* Co₄NiZn (Amm2, No. 38): r²SCAN total magnetic moment per atom 1.31 μB per atom
* FeO(OH) (R3m, No. 160): r2SCAN+rVV10 ΔEf -1.42 eV per atom; vs experiment: FeO(OH) (goethite, Pnma): formation enthalpy = -562.6 kJ/mol, or -1.458 eV/atom (298.15 K)
* CaCd₂As₂ (P3̄m1, No. 164): HSEsol mean atomic volume 23.5 Å3/atom; vs experiment: volume = 23.99 Å³/atom (diffraction)
* BaSrCeSnO₆ (F4̄3m, No. 216): r²SCAN total magnetic moment per atom 0.00 μB per atom
* FeCrO₃ (C2/m, No. 12): r²SCAN ΔEf -2.04 eV per atom
* CsPdBr₃ (Pm3̄m, No. 221): r2SCAN+rVV10 mean atomic volume 28.6 Å3/atom
* YbOsIrB₂ (Fdd2, No. 43), non-spin-polarized: r²SCAN bulk modulus B0 196 GPa
* Bi₂MnFeO₆ (Cm, No. 8): r2SCAN+U+rVV10 ΔEf -1.58 eV per atom
* BaAgCuS₂ (I4̄m2, No. 119): HSE06 computed minimum direct band gap 2.04 eV
* K₂TiBr₆ (Fm3̄m, No. 225): PBE mean atomic volume 33.3 Å3/atom
* Sc₂MnIr (Fm3̄m, No. 225): r²SCAN maximum on-site magnetic moment 4.07 μB, magnetization 0.65 T, magnitude of the spin polarisation P at the Fermi energy 9 %, energy advantage of parallel spin alignment over the best alternative arrangement 31.1 meV per magnetic atom
* YMn₃Fe₂ (P6/mmm, No. 191): r²SCAN mean atomic volume 16.5 Å3/atom
* Cl₂O₇ (C2/c, No. 15): r2SCAN+D4 ΔEf 0.17 eV per atom
* Y₂Rh₃Si₂ (Pbam, No. 55): r²SCAN total magnetic moment per atom 0.00 μB per atom
* ErRh₂Zn (Fm3̄m, No. 225): r²SCAN (remark: 4f moments left out) total magnetic moment per atom 0.00 μB per atom
* Re₂B (Fddd, No. 70): r²SCAN mean atomic volume 11.5 Å3/atom
* LiMg₂AlS₄ (Pmn2₁, No. 31): r²SCAN ΔEf -1.56 eV per atom
* Yb₂LuNbO₆ (R3, No. 146): r²SCAN mean atomic volume 13.2 Å3/atom
* Mn2O(AsO4) (C2/c): r2SCAN+U ρ_calc 4.56 g/cm3, energy relative to the most stable decomposition products 34 meV/atom
* Ba₃TaS₅ (P6₃/mcm, No. 193): r2SCAN+rVV10 computed energy band gap 0.00 eV
* Sc₂S₃ (Immm, No. 71): r²SCAN mean atomic volume 21.6 Å3/atom
* Cu₂ZnTcO₆ (P1, No. 1): r²SCAN mean atomic volume 14.2 Å3/atom
* Re5Ni (P-62m): r²SCAN bulk modulus B0 367 GPa
* Sc₂O₂(SO₄) (P4̄, No. 81): r²SCAN ρ_calc 3.50 g/cm3, energy relative to the most stable decomposition products 63 meV/atom, E_coh 5.90 eV per atom
* Hf2ZrNi9 (P4/mmm): r²SCAN ρ_calc 10.65 g/cm3, E_coh 5.47 eV per atom, electronic DOS g(EF) 0.185 per eV per atom
* Mn₂GeO₆ (P3̄1m, No. 162): r²SCAN mean atomic volume 9.0 Å3/atom
* CsNiF₃ (R3̄m, No. 166): r2SCAN+U fit to orders, Monte Carlo T_N (fit to magnetic configurations) 51 K; vs experiment: CsNiF3 (hexagonal, P63/mmc): Néel temperature = 2.613 K (heat capacity)
* Cs2Pt3S4 (Fmmm): r²SCAN ρ_calc 6.59 g/cm3, energy relative to the most stable decomposition products -29 meV/atom, E_coh 4.25 eV per atom
* RbHgF₄ (I4₁/amd, No. 141): r²SCAN ΔEf -1.89 eV per atom
* La₂MnGaO₆ (C2/m, No. 12): r²SCAN ΔEf -2.96 eV per atom
* Cs₂NaAlF₆ (Fm3̄m, No. 225): HSE06 computed minimum direct band gap 9.27 eV
* ZrCuSiAs-type LaZnAsO: r²SCAN ρ_calc 6.43 g/cm3, energy relative to the most stable decomposition products -130 meV/atom, E_coh 4.86 eV per atom